First-principles data

PBEsol predicts that ordered In₀.₅Al₀.₅Sb (space group R3m) (biaxially strained by +2% in the (0001) plane, cell otherwise fixed) has an elastic strain energy of 8.780 meV/atom and a half-trace of the in-plane stress tensor (compression negative) of 2.114 GPa. PBEsol gives ordered Ta₀.₅Nb₀.₅Ru₂Co (space group Pmm2) a computed VBM–CBM gap of 0.00 eV. EAM (force field) gives CoNi₈ intermetallic (space group I4/mmm) (remark: without LO-TO splitting) a maximum zone-center phonon frequency (no LO-TO splitting) of 275 cm⁻¹. RS-DDH gives Ga2 O7 Si2 (space group C2/m) a computed VBM–CBM gap of 6.80 eV. LDA gives ordered ScAgTe₁.₇₅Se₀.₂₅ (space group R3m) (remark: doubtful: it includes the strain energy of another functional's geometry) an enthalpy of formation of -0.70 eV atom⁻¹. PET-OMat-S (machine-learned potential) predicts that SrRuFeP2 (space group I-4m2) has a bulk modulus B_0 of 80 GPa. When RuSi (phase not stated) is measured, the formation enthalpy is -67 kJ/mol, or -0.347 eV/atom (298 K). r²SCAN gives B2 RuSi an enthalpy of formation of -0.64 eV atom⁻¹. LDA gives Ge2 S3 Sn1 (space group P-3m1) a min. optical phonon freq. at Γ (imag. as negative) of -38.98 cm⁻¹. rSCAN predicts that Cd1 Mg2 Mn1 Se1 Te3 (space group Pm) (in the Mg₂CdHgSeTe₃ lattice) has a maximum atom-resolved spin moment of 4.431 μ_B. evGW0@r2SCAN predicts that K2CdSnI6 (space group R3) has a computed VBM–CBM gap of 2.52 eV. PET-MAD-S 1.6 (machine-learned potential) predicts that As1 B1 In1 Sb1 (space group P4/mmm) (remark: without LO-TO splitting) has a maximum zone-center phonon frequency (no LO-TO splitting) of 208 cm⁻¹. r²SCAN predicts that Zr₂MoGe₂ (zirconium molybdenum germanide) (space group P4/mbm) has a D(E) averaged from about 0.2 eV below to about 0.2 eV above E_F of 0.307 states/eV per atom, a c13 of 99.41 GPa, a c33 of 248.2 GPa, a c44 of 121.2 GPa, a shear modulus (VRH average) of 71.44 GPa and a Hill-averaged Young's modulus of 186.8 GPa. HSE06 predicts that ScCu₄Cd intermetallic (space group F-43m) has a D(E) averaged from about 0.2 eV below to about 0.2 eV above E_F of 0.395 states/eV per atom, a shear modulus (VRH average) of 58.69 GPa, a Hill-averaged Young's modulus of 148.9 GPa, a c11 of 175.0 GPa, a c12 of 72.99 GPa and a c44 of 64.46 GPa. GFN1-xTB (tight binding) predicts that Mo1 Nb1 S1 Se5 W1 (space group Cm) (biaxially strained by +3.6% in the (001) plane, cell otherwise fixed) (remark: doubtful: the average over energy may be far from the value at the Fermi level itself, and can even change the other way) has a D(E) averaged from about 0.2 eV below to about 0.2 eV above E_F of 0.664 states/eV per atom. r²SCAN gives MnFe₅Pt₆ intermetallic (space group Cmmm) (remark: not the ground state) a min. optical phonon freq. at Γ (imag. as negative) of -93.84 cm⁻¹. rev-vdW-DF2 predicts that As2SO2 (space group P1) (P1 order with 67% unlike pairs) (remark: doubtful: it relaxed to a cell whose proportions differ from the given one's by over 8%) has an atomic volume of 20.1 Å³/atom. PBEsol gives Mg₂InBi₅ intermetallic (space group I4/mmm) an atomic volume of 28.0 Å³/atom. r²SCAN gives IrNi₃Cu₄ intermetallic (space group I4/mmm) (pressure: 15 GPa) a D(E) averaged from about 0.2 eV below to about 0.2 eV above E_F of 1.015 states/eV per atom, a spin polarization P close to the Fermi level of -63.68 % and a maximum atom-resolved spin moment of 0.566 μ_B. PET-MAD-S 1.6 (machine-learned potential) gives AlN (space group F-43m) (+3% shear strain between [110] and [001]) an elastic strain energy of 5.761 meV/atom and a τ of 5.835 GPa. HSE06 gives As1 Cs1 K2 O4 (space group I-42m) (-0.5% uniaxial deformation along [110]) an a-axis lattice constant of 6.400 Å, a c of 8.054 Å, a ρ of 3.523 g cm⁻³, a mean nearest-neighbour distance of 2.131 Å, a shortest center-to-vertex distance in the Cs coordination polyhedron of 3.252 Å and a maximum first-shell Cs–neighbour separation r_max of 3.376 Å. MACE-MPA-0 (machine-learned potential) predicts that Se5 Te2 Zn7 (space group R3m) has a min. optical phonon freq. at Γ (imag. as negative) of 23.70 cm⁻¹. r²SCAN gives LaIr₂Sn₂ intermetallic (space group I4/mmm) (in the LaIr₂Ga₂ lattice) a c33 of 393.9 GPa, a c44 of 76.32 GPa, a Voigt-Reuss-Hill Poisson ratio ν_VRH of 0.379, a longitudinal sound velocity v_l (polycrystalline) of 5.040 km s⁻¹, a polycrystalline transverse sound velocity of 2.227 km s⁻¹ and a Debye temperature from elastic constants of 281.3 K. HSE06 predicts that Zn2Si2AsP2Sb (space group P1) has a computed direct band gap of 1.499 eV. HSE06 gives Sc₄RuNi₂Zn intermetallic (space group R-3m) an atomic volume of 16.6 Å³/atom. Experimentally, N2 (Pa-3) has an optical gap of 8.5 eV (film, 6 K, VUV absorption). HSE06+D3(BJ) gives alpha-N (space group Pa-3) (-2.4% uniaxial deformation along [110]) a computed VBM–CBM gap of 9.35 eV. PBEsol predicts that TaCo₂Cu intermetallic (space group Fm-3m) has an atomic volume of 12.0 Å³/atom. PBEsol gives In3AuAl3Ge2 (space group P-62m) (+2.4% biaxial strain in the (10-10) plane) a D(E) averaged from about 0.2 eV below to about 0.2 eV above E_F of 0.397 states/eV per atom and a half-trace of the in-plane stress tensor (compression negative) of 2.563 GPa. r²SCAN predicts that Li₄ZrS₄ (lithium zirconium sulfide) (space group I-42m) has a strong-absorption onset (α = 10 μm⁻¹) of 3.900 eV, an optical reflectance for 589 nm light of 14.45 %, an index of refraction n for 589 nm light of 2.227, an imaginary refractive index (589 nm) of 0.000, an index of refraction n for 193 nm light of 1.637 and an imaginary refractive index (193 nm) of 1.353. HSE06+D3(BJ) gives C₁₀H₁₀F₆IN₂P (space group C2/m) (-1% biaxial strain parallel to (100)) (remark: doubtful) a hole effective mass (harmonic mean over directions) of 1.624 m_0. HSE06 gives EuCa2Sn4 (space group Immm) a D(E) averaged from about 0.2 eV below to about 0.2 eV above E_F of 0.368 states/eV per atom, a spin polarization P close to the Fermi level of 8.97 %, a shear modulus (VRH average) of 16.31 GPa, a Hill-averaged Young's modulus of 42.64 GPa, a maximum atom-resolved spin moment of 7.041 μ_B and a Voigt-Reuss-Hill Poisson ratio ν_VRH of 0.307. rVV10 predicts that ordered Ta₁.₅Nb₀.₅WAg (space group Pmm2) (pressure: 12 GPa) has a D(E) averaged from about 0.2 eV below to about 0.2 eV above E_F of 0.807 states/eV per atom. WC gives SnSb2Se2Te2 (space group I-4m2) (remark: doubtful) a D(E) averaged from about 0.2 eV below to about 0.2 eV above E_F of 0.342 states/eV per atom.